Calculated properties

Within BEEF-vdW, InScY2N4 (space group No. 123) (remark: without LO-TO splitting) is found to have a maximum zone-center phonon frequency (no LO-TO splitting) of 475 cm-1.

Within LDA, SnCoF6 (space group No. 148) (remark: doubtful: it relaxed to a cell whose proportions differ from the given one's by over 8%) is found to have an enthalpy of formation of -2.44 eV atom⁻¹.

Li4AgBr5 (space group R3m) was studied in TASK, where its directional harmonic mean hole mass ⟨1/m_h*⟩⁻¹ equals 1.619 m₀.

Within GGA-PBEsol, TiCrNiAl (space group F-43m) is found to have a DOS near E_F (about ±0.2 eV) of 1.470 states/eV per atom, a ⟨v_F⟩ of 1.261 10⁵ m/s, a DOS spin polarization near E_F of -78.77 %, a G_VRH of 55.33 GPa, a polycrystalline Young's modulus (Hill) of 149.5 GPa and a C11 of 204.6 GPa.

Within PET-OMAD-S (machine-learned potential), Ga2STe2 (space group Imm2) (remark: without LO-TO splitting) is found to have a maximum zone-center phonon frequency (no LO-TO splitting) of 353 cm-1.

Hf2SSe2Te (space group No. 156) (+1.5% axial strain in the [11-20] direction) was studied in rev-vdW-DF2, where its atomic volume equals 25.9 Å³/atom.

PtIrGe (space group No. 216) was studied in r²SCAN, where its atomic volume equals 16.0 Å³/atom.

In the lab, ZnCu2SiTe4 (tetragonal, I-42m) at ambient pressure shows a band gap of 1.47 eV. stannite-type ZnCu2SiTe4 (at p = 6 GPa) was studied in HSE, where its calculated direct band gap equals 1.396 eV.

3R-InCuO2 (+1.5% axial strain in the [11-20] direction) was studied in MACE-MPA-0 (machine-learned potential), where its E(ε) − E(0) equals 1.063 meV per atom and its longitudinal stress in uniaxial tension (+) or compression (−) equals 1.578 GPa.

Sc6CuAuIn4 (space group I4/mmm) was studied in WC, where its DOS near E_F (about ±0.4 eV) equals 0.851 states/eV per atom.

Experimentally, WO2 (P21/c) has a volume of 11.09 Å³/atom (diffraction). Within LDA, WO2 (space group No. 160) is found to have an atomic volume of 11.0 Å³/atom.

When unstrained CoPt3 (Pm-3m) is measured, the ordered moment is 1.64 μB (for Co, polarized neutron diffraction). CoPt3 (space group Pm-3m) (+1.2% shear strain between [110] and [001]) was studied in r²SCAN, where its DOS near E_F (about ±0.2 eV) equals 0.797 states/eV per atom, its ⟨v_F⟩ equals 4.161 10⁵ m/s, its DOS spin polarization near E_F equals -13.04 %, its max. atomic spin moment m_s equals 2.281 μ_B, its E(ε) − E(0) equals 0.796 meV per atom and its σ_shear equals 1.477 GPa.

Within GGA-PBEsol, Al2ZnHf3 (space group No. 123) is found to have a calculated bandgap energy of 0.00 eV.

Al2Li2SSe3 (space group No. 5) was studied in HSE, where its calculated bandgap energy equals 4.06 eV.

Pd4Y3LaO10 (space group No. 6) (+1.2% isotropic strain within the (001) plane) was studied in GGA-PBEsol (remark: doubtful), where its ε_∞ (isotropic average) equals 7.540 and its isotropically averaged refractive index n(λ → ∞) equals 2.746.

In the lab, GeS2 (amorphous) shows an optical gap of 3.15 eV. GeS2 (space group P21) was studied in r2SCAN+SOC, where its calculated bandgap energy equals 2.16 eV.